First-principles data

Calculations on ordered In₀.₂₅Al₀.₇₅P₀.₇₅As₀.₂₅ (space group P3m1, no. 156) with PBEsol yield a Voigt–Reuss–Hill shear modulus of 38.77 GPa, a Young's modulus (Voigt–Reuss–Hill average) of 99.66 GPa, a second-order elastic constant C11 of 133.8 GPa, a second-order elastic constant C12 of 54.69 GPa and a second-order elastic constant C13 of 40.92 GPa. With HSE06, we obtain for InHBr2 (space group I4/mcm) a density of 3.990 g/cc, a mean NN distance of 2.143 Å, a lattice parameter a of 7.505 Å, a c-axis lattice parameter of 8.146 Å and an average distance from the In site to its 8 nearest neighbors of 3.479 Å. Calculations on ordered NbGa₀.₅Al₁.₅ (space group R3̄m, no. 166) with HSE03 yield a cell volume per atom of 15.6 Å^3/atom. Calculations on Hf₂CAs (space group P6₃/mmc, no. 194) ((0001) plane strained biaxially by +2%, remaining dimensions unchanged) with r2SCAN yield a mean NN distance of 2.467 Å, a minimum first-shell coordination distance d_min of Hf of 2.376 Å and a longest Hf–X distance (X = first-shell neighbor) of 2.376 Å. Calculations on chalcopyrite CuAlS₂ (space group I4̄2d, no. 122) (under biaxial strain of -1% in the (001) plane) with r2SCAN yield a cell volume per atom of 18.2 Å^3/atom. In the lab, unstrained CuAlS2 (I-42d) shows a volume of 18.57 Å³/atom (diffraction). With HSE06, we obtain for MnRu (space group Pm3̄m, no. 221) (lattice fixed to that of MnFe) a near-Fermi-level density of states (DOS, window half-width ≈ 0.2 eV) of 0.288 states/eV per atom, an electron spin polarization in an energy window around EF of 55.27 % and a largest local spin magnetic moment μ_spin of 3.364 μ_B. With N12, we obtain for Fe₆GaGe (space group P6̄m2, no. 187) a net spin moment of 1.53 μB per atom. Calculations on PdTeO₃ (space group P2₁/m, no. 11) (under biaxial strain of -1% in the (001) plane) with evGW0@PBEsol yield a calculated minimum direct band gap of 1.792 eV and a median energy of optical excitations of 6.371 eV.